ErMg2 (P63/mmc): theory against experiment

Volume
- lab: 25.20 Å³/atom (diffraction)
- calculated, GGA-PBEsol: 26.12 Å³/atom
- calculated, GGA-PBE: 25.52 Å³/atom
- calculated, r2SCAN meta-GGA: 25.34 Å³/atom
- calculated, PET-OMat-S (machine-learned potential): 25.36 Å³/atom

Lattice constant a
- lab: 6.004 Å (MgZn2 type)
- lab: 5.971 Å (4 K, neutron powder diffraction)
- lab: 6.003 Å (MgZn2 type)
- lab: 6 Å (diffraction)
- calculated, GGA-PBEsol: 6.074 Å

Lattice constant c
- lab: 9.7 Å (MgZn2 type (C14))
- lab: 9.736 Å (MgZn2 type)
- lab: 9.68 Å (4 K, neutron powder diffraction)
- lab: 9.71 Å (MgZn2 type)
- calculated, GGA-PBEsol: 9.81 Å